DFT results

At the PET-OMat-S (machine-learned potential) level, hexagonal TiCrSb [P6̄2m, No. 189] shows a G_Hill of 30.42 GPa, a Hill Young's modulus EH of 82.72 GPa, a C11 of 162.7 GPa, a C12 of 116.5 GPa, a C13 of 81.67 GPa and a C33 of 88.79 GPa. At the DFT-PBEsol level, orthorhombic VTa₂NbO₈ [Imm2, No. 44] shows an electronic DOS in a window of about ±0.4 eV centered on the Fermi energy of 0.399 states/eV per atom, a spin polarization around the Fermi energy of 27.36 % and a maximum site-projected spin moment of 1.565 μ_B. According to rVV10, Ba3Al2Si2 [Immm] (remark: doubtful: it includes the strain energy of another functional's geometry) has a formation energy of -0.39 eV per atom. At the vdW-DF2 level, monoclinic AlInN₂ [Cm, No. 8] (+1.5% biaxial strain in the (001) plane, other dimensions held) shows a computed band-gap energy of 1.37 eV. Experiment gives Al0.5In0.5N (alloy, wurtzite, P63mc) an optical gap of 2.56 eV (film, sputtered on sapphire, degenerate n-type 10^20-10^21 cm-3, Burstein-Moss shifted). According to MACE-MPA-0 (machine-learned potential), tetragonal CoPtCu₂ [P4mm, No. 99] has a compression modulus of 164 GPa. According to vdW-DF-C09, awaruite (Ni₃Fe) has a C12 of 183.0 GPa, a C44 of 142.2 GPa and a maximum site-projected spin moment of 2.863 μ_B. When it is measured, the C12 is 148 GPa (298 K), the C44 is 123 GPa (rectangular parallelepiped resonance) and the ordered moment is 2.97 μB (for Fe, neutron diffraction). At the PET-MAD-S 1.6 (machine-learned potential) level, Ti3V2CN4 [R3m] shows a mean atomic volume of 9.3 A^3/atom. At the PW91 level, KNaNiF4 [Fmm2] (+2% biaxial strain in the (110) plane) shows a maximum site-projected spin moment of 1.587 μ_B. According to DFT-PBE, tetragonal ZrAgGe [I4/mmm, No. 139] (-0.5% uniaxial strain along [110]) has an electronic DOS in a window of about ±0.2 eV centered on the Fermi energy of 0.284 states/eV per atom. At the DFT-PBEsol level, cubic TiLi₂Al [Fm3̄m, No. 225] shows a ρ_calc of 2.550 g/cc, an average nearest-neighbor distance ⟨dNN⟩ of 2.658 Å, an a-axis length of 6.137 Å and an avg. NN distance at the Li site (8 neighbors) of 2.658 Å. According to DFT-HSE06, perovskite-type RbNbO₃ [Amm2, No. 38] has a computed direct gap Eg,dir of 4.349 eV. At the DFT-r2SCAN level, orthorhombic CdGeAs₂ [Amm2, No. 38] (-1% biaxial strain in the (001) plane) shows an electronic DOS in a window of about ±0.4 eV centered on the Fermi energy of 0.253 states/eV per atom.